DFT results

1. MoW₂Nb₃ (Amm2): r2SCAN+D3(BJ) volume 16.5 Å³/atom
2. ScSiSe₃ (R3̄): r2SCAN+D3(BJ) mean electron effective mass 0.90 m_e
3. GaNi₂La₂ (Immm), constrained to the Y₂Ni₂Ga lattice: HISS density of states within about 0.2 eV of the Fermi level 0.465 states/eV per atom
4. Mg₂HgSSe₂ (P3m1): r2SCAN density 4.657 g/cm³, mean distance to the nearest neighbour 2.536 Å, lattice constant a 4.199 Å, lattice constant c 10.25 Å, mean distance from the Mg site to its 4 nearest neighbours 2.535 Å
5. Al₂GaPN₂ (P3m1): PBEsol volume 13.3 Å³/atom
6. TlCu₂BSe₄ (I4̄): PBEsol formation energy -0.13 eV/atom
7. ordered Ga₀.₇₅Al₀.₂₅Sb₀.₂₅As₀.₇₅ (Pmm2): r2SCAN (remark: doubtful) mean electron effective mass 0.15 m_e
8. CsAgTe (P-6m2): r2SCANh calculated smallest direct gap 1.503 eV
9. Pb₂MgS₂Se (I4/mmm), pressurized to 2 GPa: PBEsol+D3 calculated smallest direct gap 1.028 eV
10. trigonal Se (P3121), +1.12% shear strain between [0001] and [1-100]: PET-MAD-S 1.6+D3(BJ) (machine-learned potential) energy relative to the unstrained cell 0.186 meV/atom, shear stress 0.174 GPa
11. La₂C (P3̄m1), constrained to the Y₂C lattice: HSE03+SOC density of states within about 0.2 eV of the Fermi level 0.362 states/eV per atom, mean Fermi velocity 3.177 10⁵ m/s
12. Ga₂CuAgO₄ (P6̄m2): r2SCAN mean electron effective mass 0.46 m_e
13. TaCr2 (Fd-3m): OFR2 density of states within about 0.2 eV of the Fermi level 0.938 states/eV per atom
14. LiNaGeF₆ (P312): PBEsol volume 12.2 Å³/atom
15. ordered ZnS₀.₅Te₀.₅ (P3m1): PBE0 calculated smallest direct gap 1.908 eV
16. ZnLiN (R3m): r2SCAN volume 11.8 Å³/atom; vs experiment: ZnLiN (F-43m): volume = 9.67 Å³/atom (diffraction)
17. Be3HgS3Se (R3m): HSE06 calculated smallest direct gap 1.128 eV
18. CuMoTi₂ (Fm3̄m): SCAN density of states within about 0.2 eV of the Fermi level 0.760 states/eV per atom, mean Fermi velocity 3.708 10⁵ m/s
19. GeHf3C3Sn (Pmm2): SCAN (remark: doubtful: it includes the strain energy of another functional's geometry) formation energy -0.11 eV/atom
20. Pb₂Y (Cmcm), +0.75% equibiaxial strain in (100): LDA calculated band gap 0.00 eV
21. Rh2O3(II)-type Ga₂O₃, under uniaxial strain of +2% in the [001] direction: DD-r2SCANH calculated band gap 5.33 eV; vs experiment: unstrained Ga2O3 (β, C2/m): band gap = 4.8 eV (298 K)
22. ordered Sn₀.₇₅Ge₀.₂₅O₂ (R3̄): AM05 energy of mixing from SnO2 and GeO2 in the Pa-3 structure 2.922 meV/atom
23. WRu2Ni (I4/mmm), on the lattice of WCo2Ni: r2SCAN net magnetic moment 0.00 μB/atom
24. Ni3Ge (P63/mmc): r2SCAN+SOC density of states within about 0.2 eV of the Fermi level 0.644 states/eV per atom